Simulation summary

NH4InI4 (space group I41/a) | r2SCAN+rVV10 | Bader volume averaged over N sites: 15.4 Å^3 | Bader volume averaged over H sites: 3.4 Å^3 | Bader volume averaged over In sites: 20.5 Å^3 | Bader volume averaged over I sites: 52.4 Å^3
V3Se2S2 (space group C2/m, no. 12) | DFT-r2SCAN | average volume per atom: 18.2 Å³ per atom
CdIn2GeN4 (space group I-42m) | DFT-r2SCAN | electron DOS effective mass: 0.071 m_0 | N_c at 300 K: 4.7e+17 per cm³ | energy of the next conduction band above the lowest one: 2.93 eV | hole mass: 0.94 m_0 | m_dh*: 1.5 m_0 | 300 K effective density of valence-band states N_V: 4.6e+19 per cm³
Ag2AuZn6 (space group C2/m, no. 12) | DFT-r2SCAN | real permittivity ε′ at 633 nm: -22 | optical dielectric constant (imaginary part, 633 nm): 11
copper chromium disulfide (space group R3m, no. 160) | DFT-r2SCAN | ratio of bulk to shear moduli (K/G): 2.13 | longitudinal wave velocity: 6.00 km/s | transverse wave speed c_T: 3.22 km/s | average sound velocity: 3.60 km/s | Debye temperature: 422 K | minimal lattice thermal conductivity (k_min): 1.1 W/(m K) [measured: Debye temperature 261 K (polycrystal, from elastic constants, from pulse-echo speeds of sound at room temperature)]
Na2PdS2 (space group Immm, no. 71) | DFT-HSE06 | calculated smallest direct gap: 2.35 eV | calculated electronic band gap E_g with SOC included: 1.63 eV
Chevrel phase CaMo6Se8 | DFT-r2SCAN | bulk resistivity times mean free path along the axis where the product is largest: 70.6 ×10⁻¹⁶ Ω m²
NiRhPdSn (space group I-4m2, no. 119) | DFT-r2SCAN | Ni 3d electron count per atom (filled states): 8.8 | normalized first moment of the occupied Ni 3d projected density of states about E_F: -1.77 eV | Rh 4d electron count per atom (filled states): 8.5 | normalized first moment of the occupied Rh 4d projected density of states about E_F: -2.49 eV | Pd 4d electron count per atom (filled states): 9.3 | normalized first moment of the occupied Pd 4d projected density of states about E_F: -3.58 eV
Y2TiIr4Si3 (space group P-4m2, no. 115) | DFT-r2SCAN | nearest-neighbour Ir–Si distance: 2.40 Å | nearest-neighbour Ti–Ir distance: 2.51 Å | nearest-neighbour Y–Si distance: 3.10 Å
TiVAg (space group I4/mmm, no. 139) | DFT-r2SCAN | electronic density of states at the Fermi level N(E_F): 0.83 per eV per atom
Sc4MgRh2Pd (space group R-3m, no. 166) | DFT-r2SCAN | Bader volume averaged over Sc sites: 11.4 Å^3 | Bader volume averaged over Mg sites: 7.6 Å^3 | Bader volume averaged over Rh sites: 33.3 Å^3 | Bader volume averaged over Pd sites: 24.4 Å^3
NaBi(SO4)2 (space group P21/m) | r2SCAN shifted to the HSE06 gap | long-wavelength refractive index: 1.75 | clamped-ion dielectric permittivity ε(∞): 3.06 | real part of the complex refractive index at 589 nm: 1.77 | long-wavelength refractive-index anisotropy: 0.062 | optical anisotropy Δn (589 nm): 0.064 | Abbe number: 44